Simulation summary

manganese tetraboride (Pnnm, No. 58) was studied in DFT-r2SCAN, where its D_calc equals 4.52 g cm⁻³, its formation energy ΔEcp relative to the most competing phases equals -31 meV atom⁻¹, its energy of cohesion equals 5.81 eV per atom and its N(EF) equals 0.05 per eV per atom. When MnB4 (C2/m) is measured, the density is 4.45 g/cm³ (X-ray density).

FeRh₃ (P6₃/mmc, No. 194) was studied in DFT-r2SCAN, where its shear modulus equals 106 GPa and its E-modulus equals 277 GPa.

Within DFT-r2SCAN, HfSi2 (Fddd) is found to have an incompressibility of 141 GPa.

Pt3Si2 (Cmcm) was studied in DFT-r2SCAN, where its spectral width of the hyperbolic region equals 0.00 eV, its CIELAB chroma equals 4, its CIELAB L* equals 76, its a* equals 3, its b* value equals 3 and its minimum plasma energy over polarizations equals 4.31 eV.

Within r2SCAN+U, MnPtTeO6 (P-31c) is found to have a shear modulus of 63 GPa and an E-modulus of 163 GPa.

Within r2SCAN+rVV10, α-quartz silica is found to have a BTE-calculated LTC along the a axis at 300 K using r2SCAN of 5.85 W m-1 K-1, a phonon thermal conductivity along b at 300 K from r²SCAN Boltzmann transport calculations of 5.85 W m-1 K-1, a phonon thermal conductivity along the c axis at 300 K from r2SCAN Boltzmann transport calculations of 12.19 W m-1 K-1, a r2SCAN BTE mean free path Λ50 at 50% thermal conductivity accumulation at 300 K of 12.4 nm, a mean κ_lat at 300 K with no phonon–isotope scattering (r2SCAN phonon BTE) of 8.01 W m-1 K-1 and a relative weight of four-phonon processes in the scattering of heat-conducting phonons at 300 K (r2SCAN Boltzmann transport) of 23.5 %. In the lab, SiO2 (P3221) shows a thermal conductivity of 6.21 W/(m K) (single crystal, in the basal plane, 300 K, TPRC recommended value from compiled measurements) and a thermal conductivity of 12.1 W/(m K) (quartz, single crystal, along c, 298 K).

Within DFT-r2SCAN, the (132) Ti₃GaO surface (Cmcm, No. 63) is found to have a specific surface energy of 2.05 J m-2.

Within DFT-HSE06, Cu2MgO4 (I41/amd) is found to have a κL along the highest-κL direction (BTE, HSE06, 300 K) of 47.51 W m-1 K-1.

Within HSE06+D3, ThOTe (P4/nmm) is found to have an average volume per atom of 20.6 Å³ per atom. Experimentally, it has a volume of 21.47 Å³/atom (diffraction).

the (101) Zn₂GeSiAs₄ surface (I4̄, No. 82) was studied in DFT-r2SCAN, where its specific surface energy equals 0.80 J m-2.

Within r2SCAN+U, Cs2V5O13 (I4mm) (remark: without LO-TO splitting) is found to have a highest-frequency Γ mode without LO–TO splitting of 1036 cm⁻¹.

Within DD-RSH-CAM, geikielite (MgTiO3) (R-3) is found to have a theoretical band gap of 6.84 eV. As measured, MgTiO3 (R-3) has a band gap of 3.7 eV (298 K).